{"compound": "RhCo8", "space_group": "#139", "method": "r2SCAN meta-GGA", "lowest zone-center optical phonon frequency (negative if imaginary) [cm⁻¹]": 159.5}
{"compound": "AgZnPO4(100) slab", "space_group": "#82", "system": "film thickness 12.8 Å", "method": "HSE06 hybrid DFT", "surface formation energy [J/m2]": 0.54}
{"compound": "Sb2Se2Te", "space_group": "#166", "method": "BEEF-vdW", "calculated maximum gap around the Fermi energy [eV]": 0.694, "calculated energy separation between the highest filled and lowest empty states [eV]": 0.694}
{"compound": "Co5NiGa6(010) slab", "space_group": "#65", "system": "film thickness 18.1 Å", "method": "HISS", "net magnetic moment μ [Bohr magnetons per atom]": 0.64}
{"compound": "Sc6Ru6ZnGa17", "space_group": "#225", "method": "r2SCAN meta-GGA", "density of states within about 0.4 eV of the Fermi energy [states/eV per atom]": 0.346}
{"compound": "Ca5Ge3O", "space_group": "#69", "system": "point defect In_{Ge} (site 3 of 3), site fraction 1/12", "method": "AM05", "remark": "doubtful: it includes the strain energy of another functional's geometry", "ΔE_sub [eV]": 0.59}
{"compound": "Zr3Pd3PtAs4", "space_group": "#8", "method": "r2SCAN meta-GGA", "electron effective mass m* [m_e]": 0.46}
{"compound": "TiCrCo10", "space_group": "#1", "method": "OFR2", "remark": "doubtful", "density of states within about 0.4 eV of the Fermi energy [states/eV per atom]": 1.070, "spin polarisation near the Fermi level [%]": -27.06, "largest local magnetic moment (spin contribution) [Bohr magnetons]": 1.846}
{"compound": "As2S2Se", "space_group": "#14", "system": "freestanding sheet, thickness of 2 layers", "method": "DFT-LDA", "IP [eV]": 5.79}
{"compound": "RuCuAl3", "space_group": "I4mm", "system": "neutral Cu vacancy, 25-atom cell", "method": "r2SCAN meta-GGA", "density of states within about 0.4 eV of the Fermi energy [states/eV per atom]": 0.227}
{"compound": "TaNbSnTe6", "space_group": "#8", "method": "DFT-LDA", "volume [Å^3/atom]": 27.4}
{"compound": "Zr4AgZn", "space_group": "#123", "method": "DFT (PBEsol)", "density of states within about 0.2 eV of the Fermi energy [states/eV per atom]": 0.829}
{"compound": "Ta3Nb3W2C4", "space_group": "#156", "method": "HSE03", "density of states within about 0.4 eV of the Fermi energy [states/eV per atom]": 0.308}
{"compound": "orthorhombic SrCuO2", "method": "DFT (PBEsol)", "density of states within about 0.2 eV of the Fermi energy [states/eV per atom]": 0.170}
{"compound": "LaPd2Ge", "space_group": "#62", "system": "point defect Cu_{Pd}, site fraction 1/16", "method": "r2SCAN meta-GGA", "ΔE_sub [eV]": 1.08}
{"compound": "Ga5Al3PAs7", "space_group": "#1", "method": "HSE06 hybrid DFT", "calculated maximum gap around the Fermi energy [eV]": 1.992, "calculated energy separation between the highest filled and lowest empty states [eV]": 1.992}
{"compound": "YHfSb(100) slab", "space_group": "#129", "system": "film thickness 8.5 Å", "method": "TM", "density of states within about 0.2 eV of the Fermi energy [states/eV per atom]": 1.149}
{"compound": "GaTaO4(010) slab", "space_group": "#33", "system": "film thickness 4.6 Å", "method": "DFT (PBEsol)", "conduction band minimum below the vacuum level [eV]": 4.71}
{"compound": "TiTaMoRu", "space_group": "#216", "system": "point defect Hf_{Ta}, site fraction 1/8", "method": "HSE06 hybrid DFT", "ΔE_sub [eV]": 0.53}
{"compound": "NiTi(001) slab", "space_group": "#62", "system": "film thickness 10.1 Å", "method": "r²SCAN+rVV10", "work function Φ [eV]": 3.81}
{"compound": "VGeO4", "space_group": "I41md", "system": "(110) surface, 4.4 Å film", "method": "mBEEF", "remark": "doubtful: it includes the strain energy of another functional's geometry", "surface formation energy [J/m2]": 0.96}
{"compound": "Cr3Si", "space_group": "Pm-3n", "system": "Ge substituting for Cr, 1 in 24", "method": "r2SCAN meta-GGA", "lattice parameter along the a axis [Å]": 4.497, "average of the 14 shortest interatomic distances from the doping site [Å]": 2.640, "change in cell volume per atom [%]": 1.124}
{"compound": "BaCrS2", "space_group": "P4/nmm", "system": "Cs substituting for Ba, 1 in 8", "method": "PBEsol+DMFT", "max. long-lived d moment (PM state) [Bohr magnetons]": 3.782, "max. d-shell μ_inst [Bohr magnetons]": 3.904}
{"compound": "MoRu4Al3", "space_group": "#123", "system": "point defect Al_{Ru}^{0}, 32-atom supercell", "method": "optB88-vdW", "remark": "doubtful: the average over energy may be far from the value at the Fermi level itself, and can even change the other way", "density of states within about 0.4 eV of the Fermi energy [states/eV per atom]": 0.360}
{"compound": "Cs2Sb2Al2O7", "space_group": "P-3m1", "system": "(10-10) surface, 9.9 Å film", "method": "rSCAN", "IP [eV]": 3.79}
{"compound": "Hf2ZrSnSe8", "space_group": "#10", "system": "point defect Cl_{Se} (site 2 of 4), site fraction 1/16", "method": "rVV10", "lattice parameter along the a axis [Å]": 6.741, "b-axis lattice constant [Å]": 3.819, "c-axis length [Å]": 12.35, "average of the 3 shortest interatomic distances from the doping site [Å]": 2.805, "change in cell volume per atom [%]": 0.677}
{"compound": "Ti2Pd2In(100) slab", "space_group": "#127", "system": "film thickness 14.7 Å", "method": "HSE06 hybrid DFT", "calculated bandgap [eV]": 0.00}
{"compound": "alpha-UO3(10-10) slab", "space_group": "#164", "system": "film thickness 19.5 Å", "method": "DFT (PBEsol)", "surface formation energy [J/m2]": 0.68}
{"compound": "PdSe6Cl2", "space_group": "#14", "system": "point defect As_{Se} (site 1 of 3), site fraction 1/24", "method": "r²SCAN+rVV10", "lattice parameter along the a axis [Å]": 4.274, "b-axis lattice constant [Å]": 8.506, "c-axis length [Å]": 12.97, "average of the 2 shortest interatomic distances from the doping site [Å]": 2.411, "change in cell volume per atom [%]": -0.160}
{"compound": "TaCuZn2", "system": "thin film exposing the (110) face, with a thickness of about 8 Å", "method": "WC", "calculated bandgap [eV]": 0.00}
{"compound": "wurtzite-derived Zn2SbN3", "space_group": "#36", "method": "WC", "calculated bandgap [eV]": 0.28, "measured": "Zn2SbN3 (alloy, P63mc): band gap 1.55 eV (film, 4.25 K, near-band-edge photoluminescence)"}
{"compound": "MoMn2Ga", "space_group": "#225", "method": "MACE-MPA-0 (machine-learned potential)", "shear modulus (VRH average) [GPa]": 102.8, "E_VRH [GPa]": 266.9, "second-order elastic constant C11 [GPa]": 305.6, "second-order elastic constant C12 [GPa]": 177.3, "second-order elastic constant C44 [GPa]": 141.1, "Poisson's ratio from the Hill-averaged bulk and shear moduli": 0.298}